Simulation summary

Compound & Space group & System & Theory & Remark & Result & expt. \\
\hline
alpha-Ca & - & - & PBE & - & calculated band-gap energy 0.00 eV & band gap 0 eV (fcc, a metal, no gap) \\
NiAs-type CrSb & P63/mmc & - & PBE & - & electronic density of states near the Fermi level (within about 0.4 eV) 0.565 states/eV per atom; spin polarization near the Fermi level 36.86 %; maximum local spin moment 2.856 Bohr magnetons & ordered moment 3.2 μB (for Cr, give or take 0.4, at 25 K, by polarised neutron diffraction, on a single crystal) \\
monoclinic CoNiGeSi & No. 4 & (100) slab, film 13.5 angstroms in thickness & revPBE & - & workfunction 4.32 eV & - \\
CaF2-type CoSi2 & - & (110) slab, film 3.8 angstroms in thickness & PBE & - & electronic density of states near the Fermi level (within about 0.2 eV) 0.632 states/eV per atom & - \\
2H delafossite GaCuO2 & - & (10-10) slab, film 5.2 angstroms in thickness & r²SCAN+D3(BJ)-ATM & - & electron affinity 3.99 eV & - \\
AlIn3Sb4 & Pm-3m & - & PBEsol & - & density 6.729 g cm⁻³; average nearest-neighbor distance 2.981 Å; unit cell dimension a 5.961 Å; average bond length from In to its 6 closest atoms 2.981 Å; average bond length from Al to its 6 closest atoms 2.981 Å & - \\
trigonal ScIn3Al2N6 & No. 156 & neutral aluminum-on-indium antisite (site 3 of 3), 36-atom host supercell, chemical potentials taken from the elemental phases & PBE & - & formation energy -3.16 eV & - \\
cubic V4GaS8 & No. 216 & (001) slab, film 9.8 angstroms in thickness & PBEsol & - & maximum local spin moment 1.393 Bohr magnetons & - \\
6R-TaS2 & - & atomically thin sheet, number of layers: 3 & r2SCAN & - & electronic density of states near the Fermi level (within about 0.2 eV) 0.515 states/eV per atom & - \\
orthorhombic Pb2SnSeTe2 & No. 44 & (100) slab, film 8.9 angstroms in thickness & PBE & - & ionization potential 4.38 eV & - \\
cassiterite (SnO2) & - & (100) slab, film 4.8 angstroms in thickness & r2SCAN & - & electron affinity 6.08 eV & SnO2 (P42/mnm): electron affinity 4.8 eV \\
1T-HfS2 & P-3m1 & neutral S vacancy, under +3% of biaxial strain in the (0001) plane, 27-atom cell & PBE+D3(BJ) & - & mean outward displacement of first-shell atoms from the defect site 0.340 Å; maximum host-atom displacement Δr_max 0.340 Å & - \\
demicheleite-(Br) (BiSBr) & Pnma & - & PET-OMat-S+D3(BJ) (machine-learned potential) & - & mean atomic volume 26.8 Å3/atom & volume 26.00 Å³/atom (diffraction) \\
NaAlSi & Cmme & under -1% of biaxial strain in the (110) plane & revTPSS & - & electronic density of states near the Fermi level (within about 0.4 eV) 0.143 states/eV per atom & - \\
hexagonal Nb3Te4 & No. 176 & (0001) slab, film 3.7 angstroms in thickness & r2SCAN & - & calculated band-gap energy 0.00 eV & bulk Nb3Te4 (Nb3Te4 type, P63/m): band gap 0 eV (a metal, no gap) \\
orthorhombic Si2CO6 & No. 21 & - & PBE+D3 & - & CBM effective mass 0.55 m_e & - \\
InGaAlAs3 & - & (11-20) film, about 8 Å thick (on the ordered crystal's own axes), with N for the outermost As & HSE06@PBE & - & calculated band-gap energy 1.55 eV & - \\
rhombohedral ordered Mg0.5Zn0.5Se & No. 160 & (11-20) slab, film 6.2 angstroms in thickness & HSE06@PBE & - & calculated Eg (direct) 3.152 eV & - \\
B2 IrAl & Pm-3m & neutral Al-on-Ir antisite, 32-atom cell & PBEsol & - & mean outward displacement of first-shell atoms from the defect site 0.043 Å; maximum host-atom displacement Δr_max 0.048 Å & - \\
monoclinic ordered Ga0.75Al0.25As & No. 8 & (010) slab, film 4.1 angstroms in thickness & SCAN & - & ionization potential 5.80 eV & - \\
W2MoGeSi5 & Fmm2 & neutral Ge-on-W antisite, 27-atom cell & LDA & - & mean outward displacement of first-shell atoms from the defect site 0.058 Å; maximum host-atom displacement Δr_max 0.143 Å & - \\
tetragonal PdNiGe & No. 129 & (001) slab, film 18.6 angstroms in thickness & PBEsol & - & γ_surf 1.27 J/m² & - \\
AgCuNiSn & Pmn21 & (100) surface, 6.7 Å film & LDA & doubtful: it includes the strain energy of another functional's geometry & γ_surf 1.35 J/m² & - \\
rock-salt MgS & - & arsenic on the sulfur site, dopant: As, 3.7% & r2SCAN & - & unit cell dimension a 5.217 Å; avg. dopant–NN distance (6 neighbors) 2.665 Å; relative change in mean atomic volume 0.812 % & - \\
Si3C & - & (11-20) film, about 8 Å thick, with Sn for the outermost Si & PBE & - & electronic density of states near the Fermi level (within about 0.2 eV) 0.267 states/eV per atom & - \\
trigonal Te & No. 152 & (0001) slab, film 10.0 angstroms in thickness & RPBE+D3 & - & workfunction 4.48 eV & Te (hexagonal, P3121): work function 4.95 eV \\
rutile VO2 & No. 136 & (100) slab, film 6.9 angstroms in thickness & PBE & - & workfunction 5.74 eV & VO2 (P21/c): work function 4.81 eV \\
bcc Fe & - & (001) slab, film 4.2 angstroms in thickness & PBEsol & - & magnetization M 2.88 μB per atom & - \\
rhombohedral ScInO3 & No. 148 & - & RPBE & - & directionally averaged hole effective mass (harmonic mean) 1.826 m_e & - \\
trigonal La3Ti2AlO9 & No. 164 & - & PBEsol & - & magnetization M 0.07 μB per atom & - \\
hexagonal CoVTe4 & No. 187 & tungsten on the vanadium site, substituted fraction x = 1/4 & LDA & doubtful: it includes the strain energy of another functional's geometry & substitution energy 0.98 eV & - \\
CdAl5 & P2/m & (001) surface, 7.2 Å film & WC & - & workfunction 4.03 eV & - \\